## ordered Hf1.5Ti0.5Pd in No. 99
v2-sregTM results
calculated band gap: 0.0 eV

## RuPt in No. 129
PBEsol results
phonon-limited resistivity at 300 K: 9 μΩ cm

## NaCaP in No. 216
PBEsol results
lowest optical phonon at the zone centre (negative if imaginary): 205.3 cm⁻¹
mean electronic relative permittivity: 6.088
long-wavelength refractive index (mean over directions): 2.467
birefringence (extraordinary less ordinary index): 0.000

## rock-salt PbTe in Fm-3m
r²SCAN results
calculated band gap: 1.1 eV
observed: band gap = 0.19 eV (rock salt, 4 K, earlier experiment)

## Ti3Ru3C2N4 in No. 156
MACE-MPA-0 (machine-learned potential) results
volume: 10 Å³ per atom

## BeZn2Te3 in No. 156, under 1 GPa pressure
r²SCAN results
remark: without LO-TO splitting
highest zone-center phonon: 470 cm⁻¹

## Ti2MoSi in P42/mmc
HSE06 results
density of states within about 0.2 eV of the Fermi level: 0.944 states/eV per atom

## L21 CrCo2Al, -1% equibiaxial strain in (001)
r²SCAN results
density: 7.250 g/cm³
mean distance to the nearest neighbour: 2.447 Å
shortest distance from Co to its first shell of neighbours: 2.447 Å
longest distance from Co to its first shell of neighbours: 2.447 Å
strain normal to the (001) plane: 1.178 %

## YTiIr2Al in No. 119
r2SCAN+rVV10 results
volume: 18 Å³ per atom

## PbSn3TeSe3 in Amm2
r²SCAN results
remark: doubtful: the cells may differ in a second way, such as a distortion that only some of them made, so their differences needn't come from the stated change
mean distance to the nearest neighbour: 2.931 Å

## In3GaAlAs5 in No. 44
r²SCAN results
hole mass (harmonic mean over directions): 0.099 m_e

## Te2P2Se in No. 166
MACE-MPA-0+D3(BJ) (machine-learned potential) results
formation energy: 0.1 eV per atom